Simulation summary

* gray tin (tin), (111) surface, 11.3 Å layer with hydrogen surface passivation: r2SCAN calculated band gap 0.3 eV; vs expt.: bulk Sn (α, Fd-3m): band gap = 0.0 eV (300 K)
* Sr₂HfO₄ [Pbam, orthorhombic], (010) surface, 5.2 Å thin film: PBE0@PBE calculated band gap 4.7 eV
* HfTi3N4 [C2/m], (010) surface, 6.1 Å film: PBE calculated band gap 0.0 eV
* InGa2N3 [Imm2], (010) surface, 10.0 Å film: rev-vdW-DF2 calculated band gap 0.8 eV
* ScTaPb₄ [F222, orthorhombic]: PBE calculated band gap 0.0 eV
* sodium bismuthide, (110) slab, thickness ~13 Å, Au replacing the outermost Na atoms: HSE06 calculated band gap 0.0 eV
* Ta2O5 [Cmmm], (110) surface, 11.1 Å film: r2SCAN calculated band gap 2.8 eV; vs expt.: bulk Ta2O5 (Amm2): band gap = 4.0 eV (powder, diffuse reflectance)
* zincblende gallium(III) arsenide [F4̄3m, cubic], (110) surface, 6.1 Å thin film: PBEsol calculated band gap 0.3 eV; vs expt.: bulk GaAs (zincblende, F-43m): band gap = 1.42 eV (300 K, spectroscopic ellipsometry)